Computed values

formula, symmetry, case, measured, method, remark, energy of formation [eV/atom]
TaAgGa2, P4/mmm, -, -, PBEsol, -, -0.09
Nb₂Zr₂CN₃, #65, -, -, PET-OMat-S (machine-learned potential), -, -1.22
CrB₃, #166, -, -, LAK, -, -0.09
Rh3Al5, P-6m2, -, -, r2SCAN, -, -0.62
cubic TaKO₃, -, started as Pm-3m, "formation enthalpy -1408 kJ/mol (perovskite, powder, calorimetry)", RPA@r2SCAN, doubtful: it includes the strain energy of another functional's geometry, -2.88
Pt₄MoHf, #47, -, -, PET-MAD-S 1.6 (machine-learned potential), -, -0.71
Bi₂CaBa₂, #164, -, -, HSE06, -, -1.00
CuAgIrTi, #216, -, -, r2SCAN+SOC, -, -0.18
ZnCrNb₂, #123, -, -, r2SCAN+rVV10, -, 0.05
CuAu₃Mn₂, #123, -, -, LDA, doubtful: it includes the strain energy of another functional's geometry, 0.13
K2HfF4Br2, C2/m, -, -, r2SCAN+SOC, -, -3.11
AlNi₅As, #123, -, -, AM05, doubtful: it includes the strain energy of another functional's geometry, -0.33